Computed values

## AuCu3-type Bi3La(111) surface, 11.6 Å film
GGA-PBE results
electron work function: 3.8 eV

## HfNi2Si2 (I4/mmm), (100) surface, 7.4 Å film
r²SCAN results
electron work function: 4.8 eV

## CaP2Pd2(100) surface (I4/mmm), 4.1 Å film
GGA-PBEsol results
electron work function: 4.0 eV

## 1T-CrTe2 (P-3m1), sheet, 5 layers
rev-vdW-DF2 results
electron work function: 5.3 eV

## Fe4Mn3(0001) surface (R-3m), 11.2 Å film
optB86b-vdW results
remark: doubtful
electron work function: 4.3 eV

## ZrS2, neutral S vacancy in a sheet, 36-atom cell
GGA-PBEsol results
electron work function: 5.1 eV

## MoSi2-type AlCr2(110) surface, 8.4 Å film
GGA-PBE results
remark: doubtful
electron work function: 4.9 eV

## Cu2Ni(010) surface (Immm), 3.6 Å film
GGA-PBE results
electron work function: 4.8 eV

## D022 Ga3Ta(100) surface, 7.7 Å film
GGA-PBE results
electron work function: 4.4 eV

## NbAs (I41md), (100) surface, 6.9 Å film
GGA-PBE results
electron work function: 4.5 eV

## NiTe, (10-10)-oriented slab, about 10 Å thick, with Se for the outermost Te
GGA-PBE results
electron work function: 5.0 eV

## Pt2SSeTe2 (P3m1), sheet, 3 layers
PBE+D3(BJ) results
remark: doubtful
electron work function: 5.0 eV

## Ni4Pt3(100) surface (C2/m), 16.0 Å film
r²SCAN results
electron work function: 5.1 eV

## η-Ta2N3 (Pnma), (001) surface, 8.1 Å film
GGA-PBEsol results
electron work function: 4.5 eV

## ReSSe, sheet
GGA-PBEsol results
remark: doubtful
electron work function: 4.2 eV

## Ru(0001) surface, 8.5 Å film
r²SCAN results
electron work function: 5.0 eV
experiment: work function 5.4 eV ((0001) face)